Simulation summary

PBE+U run on lutetium cobaltite perovskite finished: length of lattice vector a = 5.434 Å, b lattice parameter = 7.299 Å, cell length c = 5.067 Å; vs experiment: a = 5.416, b = 7.294, c = 5.067 Å (diffraction, on the paper's own axes)
PBE run on AlGaInN3 in #8, uniaxially strained by -2.4% along [100] finished: length of lattice vector a = 11.94 Å, b lattice parameter = 3.306 Å, cell length c = 7.861 Å, mass density = 5.608 g/cc, avg. NN distance r_NN = 1.954 Å, minimum first-shell coordination distance d_min of Al = 1.884 Å
r2SCAN run on 14H-silicon carbide in #156 finished: length of lattice vector a = 3.078 Å, cell length c = 35.23 Å, mass density = 3.224 g/cc, avg. NN distance r_NN = 1.885 Å, minimum first-shell coordination distance d_min of C = 1.884 Å, distance from carbon to the furthest atom in its first coordination sphere = 1.893 Å; vs experiment: a = 3.08, c = 35.277 Å (diffraction); SiC (6H, P63mc): density 3.22 g/cm³ (ceramic, hot pressed, 92% 6H with minor other polytypes, minimal porosity)
PBEsol run on Ti2NbVO8 in Pmmm finished: length of lattice vector a = 2.944 Å, b lattice parameter = 6.530 Å, cell length c = 6.596 Å, mass density = 4.813 g/cc, avg. NN distance r_NN = 1.960 Å
PBEsol run on AlGa6P3As4 in #160 finished: length of lattice vector a = 3.936 Å, cell length c = 67.53 Å, mass density = 4.607 g/cc, avg. NN distance r_NN = 2.395 Å, minimum first-shell coordination distance d_min of Ga = 2.355 Å, distance from gallium to the furthest atom in its first coordination sphere = 2.449 Å
PBE+U run on Co2SrBaF8 in #11 finished: length of lattice vector a = 7.859 Å, b lattice parameter = 5.831 Å, cell length c = 8.276 Å, ∠(a, c) of the conventional cell = 105.5 °
r2SCAN run on TiZrHf2O8 in #8, pressure: 4 GPa finished: length of lattice vector a = 10.93 Å, b lattice parameter = 3.931 Å, cell length c = 7.835 Å, mass density = 6.585 g/cc, avg. NN distance r_NN = 1.994 Å, minimum first-shell coordination distance d_min of O = 1.925 Å
PBE run on Ca2MgZn3O6 in R3, -3% biaxial strain in the (0001) plane finished: length of lattice vector a = 5.831 Å, cell length c = 16.50 Å, mass density = 4.067 g/cc, avg. NN distance r_NN = 2.009 Å, minimum first-shell coordination distance d_min of Ca = 2.164 Å, distance from calcium to the furthest atom in its first coordination sphere = 2.514 Å
r2SCAN run on Ni3TeO6 (nickel orthotellurate) in #146, -2% (0001) biaxial strain finished: length of lattice vector a = 4.995 Å, cell length c = 14.02 Å, mass density = 6.571 g/cc, avg. NN distance r_NN = 1.956 Å, minimum first-shell coordination distance d_min of Te = 1.917 Å, distance from tellurium to the furthest atom in its first coordination sphere = 1.965 Å; vs experiment: unstrained Ni3TeO6 (R3): a = 5.109, c = 13.767 Å (292 K, X-ray diffraction)
r2SCAN run on Nb2O5 (niobium pentoxide) in #139 finished: length of lattice vector a = 5.240 Å, cell length c = 9.599 Å, mass density = 3.350 g/cc, avg. NN distance r_NN = 1.907 Å; vs experiment: Nb2O5 (phase not stated): density 4.7 g/cm³
PBE run on Fe3CoNi2B6 in Amm2 finished: length of lattice vector a = 9.026 Å, b lattice parameter = 2.890 Å, cell length c = 7.308 Å, mass density = 7.120 g/cc, avg. NN distance r_NN = 1.962 Å
r2SCAN run on Sn2Ge5Si in #156 finished: length of lattice vector a = 4.136 Å, cell length c = 13.71 Å, mass density = 5.141 g/cc, avg. NN distance r_NN = 2.507 Å